Q: What does GGA-PBEsol give for ordered In0.4Al0.6As0.6P0.4 (#160) (-0.5% equibiaxial strain in (0001)) (remark: without LO-TO splitting)?
A: The highest optical phonon frequency at Γ is 443 1/cm.

As measured, unstrained LuVO4 (I41/amd) has a highest zone-centre phonon of 900 cm⁻¹ (single crystal, polarized micro-Raman spectroscopy).
Task: estimate the GGA-PBEsol result for zircon-type LuVO4 (I41/amd) (-1.2% uniaxial strain along [001]) (remark: without LO-TO splitting).
Answer: highest optical phonon frequency at Γ 911 1/cm

Task: estimate the GGA-PBEsol result for InBa2PO6 (#225) (remark: without LO-TO splitting).
Answer: highest optical phonon frequency at Γ 738 1/cm

Task: estimate the HSE result for BiFePbSrO6 (#216) (lattice parameters set to SrPbFeNbO6 values) (remark: without LO-TO splitting).
Answer: highest optical phonon frequency at Γ 821 1/cm

Task: estimate the GGA-PBEsol result for VSr3O4 (#13) (remark: without LO-TO splitting).
Answer: highest optical phonon frequency at Γ 475 1/cm

Task: estimate the r2SCAN+D3(BJ) result for AcMgSiBr (#166) (remark: without LO-TO splitting).
Answer: highest optical phonon frequency at Γ 329 1/cm

Q: What does PBE0 give for CuMoFr2I6 (#225) (pressure: 1.5 GPa) (remark: not the ground state; without LO-TO splitting)?
A: The highest optical phonon frequency at Γ is 182 1/cm.

Q: What does WC give for ordered Sc0.25Ga0.25Al0.5N (#111) (remark: without LO-TO splitting)?
A: The highest optical phonon frequency at Γ is 695 1/cm.